First-principles data

At the GAM level, a platinum dopant on a nickel site (Pt_Ni) in orthorhombic Ir2NiCu2Al3 (Cmm2) (1/4 substitution) (remark: doubtful: it includes the strain energy of another functional's geometry) shows a substitution energy E_sub of -0.13 eV.
At the PET-MAD-S 1.6 (machine-learned potential) level, orthorhombic Hf4Ti4Al15Ga (Imm2) (dopants on nearby sites) shows a pair binding energy (negative = bound) of 0.038 eV.
At the HSE06 level, the (101) surface of tetragonal TiHg (P4/mmm) (film thickness 14.4 Å) (remark: doubtful: it includes the strain energy of another functional's geometry) shows an E_surf of 1.30 J m⁻².
At the PBEsol level, a neutral Se-on-Cr antisite in CrAsSe (Pca21) (24-atom cell) shows a net magnetic moment of the simulation cell (spin only) of 20 μB and a largest local spin magnetic moment μ_spin of 2.877 μB.
According to r2SCAN+rVV10, a sheet of HfMoSn2Se8 (C2/m) (1 layer) (remark: not the ground state) has a magnetization M of 0.17 Bohr magnetons per atom.
According to PBEsol, a strontium dopant on a rubidium site (Sr_Rb) in tetragonal RbF2 (I4/mmm) (1/8 substitution) has a density of states N(E) averaged over approximately EF ± 0.4 eV of 0.899 states/eV per atom.
According to r2SCAN, the (10-10) surface of hexagonal Fe3Ge (film thickness 8.8 Å) has a work function of 4.67 eV.
According to PBEsol, the (10-10) surface of hexagonal Sc3Ga (P63/mmc) (film thickness 10.7 Å) has a density of states N(E) averaged over approximately EF ± 0.2 eV of 1.528 states/eV per atom.
At the PET-OMat-S (machine-learned potential) level, rhombohedral TlAgMnSnBr6 (R3) shows a compression modulus of 24 GPa.
According to HSE06, a neutral Te-on-Se antisite in Al2TeSe4 (I4/m) (28-atom cell) has a computed width of the largest electronic gap close to EF of 2.186 eV and a computed occupied-unoccupied gap of 2.186 eV.
According to LDA, the (100) surface of tetragonal Sc2Ti2Ge2N (I4/mmm) (film thickness 8.0 Å) has a work function of 3.58 eV.
According to HISS, tetragonal Ca8As5P (I-4) has a density of states N(E) averaged over approximately EF ± 0.4 eV of 0.547 states/eV per atom.
According to PBEsol, tetragonal In2SnS (I-42d) has a volume of 30.5 Å^3/atom.
According to HSE06, Pt substituting for Au (next to 10 Ag and 2 Au) in Au3Ag7 (P-1) (1 in 9) (remark: doubtful) has a density of states N(E) averaged over approximately EF ± 0.4 eV of 0.210 states/eV per atom.
According to PBEsol, a neutral barium vacancy (V_Ba) in cubic Ba2HfFeO6 (Fm-3m) (30-atom cell, chemical potentials of the pure elements) has a formation enthalpy of 7.02 eV.
At the r2SCAN+D3(BJ) level, trigonal S (P32) shows a lattice constant a of 7.558 Å and a length of lattice vector c of 4.367 Å.
According to HSEsol, the (110) surface of CsKPdH2 (I4mm) (12.0 Å film) has an ionization potential of 3.31 eV.
At the HSE06 level, orthorhombic MgZnSe2 (Cmmm) shows a lattice constant a of 9.889 Å, a b lattice parameter of 10.12 Å, a length of lattice vector c of 4.143 Å, a mass density of 3.968 g/cm3, a mean nearest-neighbor separation of 2.492 Å and a mean separation ⟨d⟩ between magnesium and its 4 closest neighbors of 2.567 Å.
According to PBEsol, a potassium dopant on a lanthanum site (K_La) in infinite-layer LaNiO2 (1/8 substitution) has a density of states N(E) averaged over approximately EF ± 0.4 eV of 0.298 states/eV per atom, a net magnetic moment of the simulation cell (spin only) of 2.661 μB and a largest local spin magnetic moment μ_spin of 0.296 μB.
At the HISS level, MoO3-II (P21/m) shows a computed width of the largest electronic gap close to EF of 3.908 eV and a computed occupied-unoccupied gap of 3.908 eV. In experiments on MoO3 (orthorhombic alpha-MoO3, Pnma), the band gap is 3.2 eV.
At the r2SCAN level, Zr substituting for Lu in CsLuTe2 (P63/mmc) (1 in 8) shows a lattice constant a of 4.439 Å, a length of lattice vector c of 17.77 Å, a ⟨d⟩ from the doped site to its 6 NNs of 3.004 Å and a relative change in mean atomic volume of -0.985 %.
According to HSE06, the (100) surface of orthorhombic KPbF2Br (Cmcm) (film thickness 5.9 Å) has an E_surf of 0.27 J m⁻².
According to WC, a neutral tantalum-on-niobium antisite (Ta_Nb) in monoclinic TaNbO5 (P2/m) (28-atom cell, chemical potentials of the pure elements) (remark: doubtful: it includes the strain energy of another functional's geometry) has a formation enthalpy of -0.77 eV.
At the rev-vdW-DF2 level, the (100) surface of tetragonal Pd7SnGe2 (I4/mmm) (film thickness 8.0 Å) shows a work function of 4.78 eV.
According to TASK, the (110) surface of tetragonal Cd2SeTe (I-42d) (film thickness 6.7 Å) has an ionization potential of 5.65 eV.
At the LAK level, a barium dopant on a magnesium site (Ba_Mg) in cubic MgRh2 (Fd-3m) (1/8 substitution) shows a density of states N(E) averaged over approximately EF ± 0.4 eV of 0.831 states/eV per atom.
According to OFR2, Bi substituting for Sn in Pt2Sn3 (R-3c) (1 in 18) has a density of states N(E) averaged over approximately EF ± 0.4 eV of 0.413 states/eV per atom.
According to r2SCAN+SOC, the (100) surface of tetragonal BaMgAg2In (I-4m2) (film thickness 9.0 Å) has a work function of 3.22 eV.
At the PBEsol level, monoclinic Bi3PS3 (P21/m) shows a ΔHf of -0.24 eV atom⁻¹.
According to r2SCAN, a lithium dopant on a titanium site (Li_Ti) in Cu3Au-type TiPt3 (1/8 substitution) (remark: doubtful) has a density of states N(E) averaged over approximately EF ± 0.4 eV of 0.403 states/eV per atom.
At the MEAM (force field) level, TiCo8 (I4/mmm) shows a volume of 11.3 Å^3/atom.
At the r2SCAN level, the (010) surface of monoclinic Pt5Cu7 (C2/m) (film thickness 4.0 Å) shows an E_surf of 1.85 J m⁻².